Relaxed structures from a DFT study of interstitial Ti in InSb (F-43m)

They can include metastable forms and reference structures, such as a clean host or a free molecule. Learned potentials proposed many of the starting structures, and made any amorphous part.

A periodic cell (In27Sb27Ti, charge +2, atomic moments summing to 1.6 μB), relaxed in r2SCAN+rVV10:
55
Lattice="9.7811 0 -9.7811 0 9.7811 -9.7811 9.7811 9.7811 0" pbc="T T T"
Sb 11.406 11.413 -17.94
Sb 14.703 14.656 -17.902
Sb 17.938 17.949 -17.937
In 13.039 9.816 -16.306
In 9.79 13.034 -16.316
Sb 11.43 8.146 -14.681
Sb 8.14 11.435 -14.67
Sb 14.671 11.518 -14.672
Ti 14.672 14.591 -14.671
Sb 17.901 14.658 -14.7
Sb 14.67 17.933 -14.672
Sb 11.44 14.658 -14.646
In 9.754 9.756 -13.115
In 6.587 6.608 -12.973
In 16.307 9.817 -13.039
In 19.554 13.034 -13.03
In 12.874 12.942 -12.881
Sb 11.424 4.887 -11.429
Sb 14.683 8.146 -11.431
Sb 8.198 8.176 -11.36
Sb 4.889 11.435 -11.423
Sb 17.938 11.413 -11.406
Sb 8.152 14.665 -11.411
Sb 14.639 14.654 -11.445
Sb 11.404 17.947 -11.408
Sb 11.329 11.279 -11.332
In 9.782 0.008 -9.781
In 6.534 3.255 -9.791
In 13.029 3.257 -9.773
In 9.781 6.448 -9.784
In 6.445 9.758 -9.805
In 13.118 9.758 -9.754
In 9.784 13.069 -9.777
In 6.551 16.327 -9.781
In 13.013 16.324 -9.783
Sb 11.364 8.17 -8.206
Sb 8.23 11.279 -8.231
Sb 8.137 4.887 -8.139
Sb 4.879 8.143 -8.134
Sb 14.672 11.437 -8.139
Sb 11.414 14.666 -8.148
In 6.687 12.943 -6.68
In 12.977 6.607 -6.589
In 6.542 0.016 -6.539
In 3.27 3.284 -6.511
In 0.001 6.545 -6.545
In 6.519 6.523 -6.517
In 9.813 9.755 -6.451
Sb 4.894 4.904 -4.888
Sb 8.134 8.148 -4.885
Sb 11.422 11.435 -4.893
In 6.517 3.281 -3.263
In 3.266 6.523 -3.263
In 3.24 0.017 -3.24
In 9.779 6.544 -3.236

A periodic cell (In27Sb27Ti, charge +2, net moment 2 μB), relaxed in DD-RSH-CAM:
55
Lattice="9.7811 0 -9.7811 0 9.7811 -9.7811 9.7811 9.7811 0" pbc="T T T"
Sb 11.455 11.431 -17.902
Sb 14.678 14.666 -17.936
Sb 17.918 17.935 -17.92
In 9.776 6.539 -16.288
In 13.03 9.754 -16.274
In 16.293 13.05 -16.292
Sb 11.405 8.138 -14.656
Sb 14.681 11.393 -14.683
Sb 11.396 14.652 -14.671
Sb 17.937 14.663 -14.68
Sb 14.711 17.983 -14.708
Sb 8.165 11.437 -14.609
In 6.593 6.544 -13.057
In 9.788 3.277 -13.035
In 13.032 6.516 -13.031
In 9.785 9.754 -13.031
In 16.276 9.757 -13.027
In 13.035 12.932 -13.029
Ti 13.032 16.328 -13.03
Sb 11.408 4.892 -11.409
Sb 14.654 8.14 -11.407
Sb 8.146 8.166 -11.38
Sb 4.899 11.417 -11.384
Sb 11.38 11.393 -11.383
Sb 17.896 11.435 -11.45
Sb 14.67 14.649 -11.392
Sb 8.127 14.665 -11.383
Sb 11.347 17.981 -11.353
In 13.038 3.279 -9.789
In 9.791 6.517 -9.791
In 16.288 6.54 -9.776
In 6.523 9.796 -9.756
In 13.032 9.757 -9.785
In 9.772 13.049 -9.771
In 9.693 0.134 -9.693
In 6.563 3.233 -9.71
In 3.221 6.551 -9.688
Sb 14.608 11.432 -8.16
Sb 8.143 4.94 -8.138
Sb 4.901 8.166 -8.132
Sb 11.378 8.168 -8.149
Sb 8.143 11.432 -8.14
Sb 11.383 14.664 -8.128
In 6.586 0.138 -6.581
In 9.724 3.231 -6.565
In 13.062 6.555 -6.595
In 3.244 3.28 -6.49
In 6.493 6.518 -6.489
In 9.759 9.795 -6.519
Sb 4.873 4.893 -4.874
Sb 8.133 8.166 -4.899
Sb 11.385 11.416 -4.895
In 3.249 0.075 -3.245
In 6.494 3.281 -3.244
In 9.689 6.544 -3.225

A periodic cell (In27Sb27Ti, charge +1, net moment 3 μB), relaxed in DD-RSH-CAM:
55
Lattice="9.7811 0 -9.7811 0 9.7811 -9.7811 9.7811 9.7811 0" pbc="T T T"
Sb 11.388 11.449 -17.96
Sb 14.642 14.725 -17.953
Sb 17.909 17.967 -17.967
In 9.759 6.575 -16.309
In 13.035 9.843 -16.317
In 16.277 13.111 -16.321
Sb 8.062 11.506 -14.752
Sb 11.4 8.216 -14.671
Sb 14.648 11.482 -14.703
Sb 11.383 14.738 -14.686
Sb 17.907 14.728 -14.693
Sb 14.632 17.968 -14.678
In 6.518 6.576 -13.055
In 16.255 9.839 -13.083
In 9.68 9.934 -13.143
In 13.023 13.099 -13.075
In 19.522 13.096 -13.07
Sb 11.385 4.948 -11.433
Sb 8.162 8.212 -11.415
Ti 11.388 8.233 -11.427
Sb 14.61 8.211 -11.447
Sb 4.86 11.448 -11.421
Sb 17.903 11.446 -11.444
Sb 11.383 11.466 -11.436
Sb 8.126 14.74 -11.432
Sb 14.638 14.737 -11.44
Sb 11.383 17.991 -11.432
In 16.266 13.086 -9.854
In 13.025 3.312 -9.79
In 3.232 6.58 -9.807
In 16.251 6.571 -9.808
In 6.511 9.838 -9.783
In 19.53 9.832 -9.803
In 9.742 13.098 -9.796
In 9.677 6.476 -9.712
In 13.084 9.931 -9.724
Sb 4.861 8.202 -8.179
Sb 11.371 8.208 -8.193
Sb 8.116 11.481 -8.165
Sb 11.378 14.737 -8.183
Sb 8.073 4.877 -8.128
Sb 14.695 11.505 -8.115
In 13.012 6.57 -6.554
In 9.732 9.839 -6.555
In 9.803 3.308 -6.538
In 6.494 6.604 -6.542
In 16.271 9.764 -6.541
In 12.956 13.088 -6.545
Sb 4.905 4.88 -4.964
Sb 8.123 8.206 -4.909
Sb 11.368 11.447 -4.907
In 3.315 6.482 -3.368
In 3.232 0.055 -3.28
In 9.755 6.586 -3.278
In 6.494 3.31 -3.231

A periodic cell (In27Sb27Ti, net moment 4 μB), relaxed in DD-RSH-CAM:
55
Lattice="9.7811 0 -9.7811 0 9.7811 -9.7811 9.7811 9.7811 0" pbc="T T T"
In 13.048 13.041 -19.538
In 16.318 16.299 -19.54
Sb 11.418 11.413 -17.921
Sb 14.683 14.681 -17.89
Sb 17.94 17.947 -17.928
In 13.053 9.796 -16.293
In 9.802 13.047 -16.295
Sb 11.417 8.135 -14.693
Sb 8.143 11.426 -14.678
Sb 14.693 11.443 -14.659
Sb 11.446 14.69 -14.66
Ti 14.661 14.67 -14.677
Sb 17.895 14.667 -14.685
Sb 14.665 17.915 -14.674
In 9.775 9.767 -13.098
In 13.036 6.524 -13.038
In 6.594 6.603 -12.971
In 12.93 12.929 -12.973
In 19.537 13.034 -13.05
In 9.798 16.305 -13.019
In 13.031 19.553 -13.037
Sb 14.652 14.668 -11.459
Sb 11.421 4.869 -11.421
Sb 14.691 8.132 -11.41
Sb 8.205 8.191 -11.359
Sb 11.355 11.332 -11.354
Sb 4.886 11.425 -11.42
Sb 17.933 11.412 -11.406
Sb 8.155 14.679 -11.406
Sb 11.407 17.954 -11.394
In 9.776 0.015 -9.773
In 9.782 6.457 -9.782
In 6.471 9.772 -9.789
In 13.099 9.778 -9.781
In 16.288 13.044 -9.812
In 9.787 13.064 -9.785
In 13.027 16.295 -9.805
Sb 11.351 8.214 -8.216
Sb 8.219 11.336 -8.212
Sb 8.139 4.872 -8.143
Sb 4.874 8.138 -8.149
Sb 14.684 11.429 -8.14
Sb 11.423 14.674 -8.146
In 12.945 6.614 -6.616
In 6.606 12.933 -6.629
In 3.269 3.272 -6.515
In 6.526 6.529 -6.526
In 9.786 9.777 -6.468
In 16.3 9.773 -6.526
In 9.762 16.288 -6.539
Sb 4.897 4.906 -4.887
Sb 8.154 8.138 -4.872
Sb 11.425 11.428 -4.881
In 6.523 3.273 -3.259
In 6.528 9.778 -3.251

A periodic cell (In27Sb27Ti, charge +4), relaxed in DD-RSH-CAM:
55
Lattice="9.7811 0 -9.7811 0 9.7811 -9.7811 9.7811 9.7811 0" pbc="T T T"
Sb 11.464 11.409 -17.904
Sb 14.671 14.657 -17.936
Sb 17.916 17.851 -17.926
In 9.798 6.524 -16.258
In 13.02 9.747 -16.251
In 16.285 13.058 -16.292
Sb 14.677 11.405 -14.693
Sb 17.928 14.657 -14.68
Sb 11.413 8.128 -14.642
Sb 8.158 11.413 -14.583
Sb 11.438 14.72 -14.619
Sb 14.617 17.9 -14.614
In 9.785 3.287 -13.033
In 6.669 6.561 -13.022
In 16.243 9.741 -13.049
In 9.816 9.754 -13.029
In 13.036 12.915 -13.027
Ti 13.03 16.315 -13.031
Sb 17.894 11.402 -11.49
Sb 11.4 4.882 -11.409
Sb 14.644 8.123 -11.429
Sb 11.383 11.404 -11.374
Sb 8.136 14.659 -11.382
Sb 14.618 14.724 -11.44
Sb 11.449 17.902 -11.439
Sb 8.172 8.202 -11.349
Sb 4.928 11.444 -11.349
In 13.021 3.287 -9.788
In 9.8 6.507 -9.799
In 16.256 6.518 -9.807
In 13.041 9.742 -9.818
In 9.787 13.064 -9.77
In 9.652 0.128 -9.664
In 6.597 3.181 -9.689
In 6.549 9.822 -9.735
In 3.26 6.567 -9.601
Sb 11.356 8.196 -8.174
Sb 14.588 11.404 -8.161
Sb 8.136 4.957 -8.143
Sb 4.937 8.207 -8.104
Sb 8.151 11.473 -8.137
Sb 11.392 14.661 -8.119
In 13.03 6.563 -6.664
In 6.623 0.125 -6.617
In 9.686 3.195 -6.59
In 3.259 3.284 -6.488
In 6.478 6.501 -6.477
In 9.751 9.815 -6.54
Sb 4.872 4.884 -4.868
Sb 8.116 8.193 -4.937
Sb 11.363 11.435 -4.92
In 3.256 0.195 -3.24
In 6.496 3.293 -3.246
In 3.242 6.492 -3.249
In 9.621 6.568 -3.248

A periodic cell (In27Sb27Ti, charge +4, net moment 2 μB), relaxed in DD-RSH-CAM with forces of up to 0.13 eV/Å left:
55
Lattice="9.7811 0 -9.7811 0 9.7811 -9.7811 9.7811 9.7811 0" pbc="T T T"
Sb 11.448 11.413 -17.908
Sb 14.671 14.655 -17.936
Sb 17.917 17.871 -17.925
In 9.79 6.53 -16.269
In 13.021 9.77 -16.264
In 16.286 13.065 -16.29
Sb 14.672 11.399 -14.684
Sb 11.402 14.68 -14.658
Sb 17.929 14.657 -14.677
Sb 14.665 17.931 -14.672
Sb 11.41 8.128 -14.648
Sb 8.156 11.415 -14.606
In 9.781 3.283 -13.035
In 13.026 6.512 -13.032
In 6.63 6.556 -13.026
In 9.8 9.772 -13.032
In 16.257 9.765 -13.04
In 13.034 12.959 -13.03
Ti 13.044 16.35 -13.017
Sb 17.901 11.407 -11.464
Sb 11.402 4.877 -11.41
Sb 14.647 8.123 -11.42
Sb 8.163 8.184 -11.363
Sb 4.913 11.428 -11.365
Sb 11.386 11.399 -11.384
Sb 8.133 14.655 -11.385
Sb 14.657 14.667 -11.404
Sb 11.389 17.931 -11.395
In 13.025 3.285 -9.784
In 9.793 6.518 -9.794
In 16.266 6.526 -9.796
In 13.036 9.765 -9.804
In 9.782 13.068 -9.772
In 9.673 0.112 -9.676
In 6.579 3.213 -9.702
In 6.536 9.823 -9.745
In 3.256 6.559 -9.645
Sb 11.367 8.178 -8.166
Sb 14.605 11.407 -8.156
Sb 8.141 4.936 -8.139
Sb 4.92 8.186 -8.114
Sb 8.149 11.448 -8.136
Sb 11.391 14.659 -8.124
In 6.609 0.112 -6.601
In 9.715 3.227 -6.564
In 13.033 6.556 -6.628
In 3.254 3.283 -6.495
In 6.486 6.516 -6.485
In 9.758 9.816 -6.528
Sb 4.873 4.879 -4.871
Sb 8.12 8.178 -4.919
Sb 11.375 11.423 -4.907
In 3.256 0.136 -3.243
In 6.499 3.288 -3.246
In 9.654 6.557 -3.246
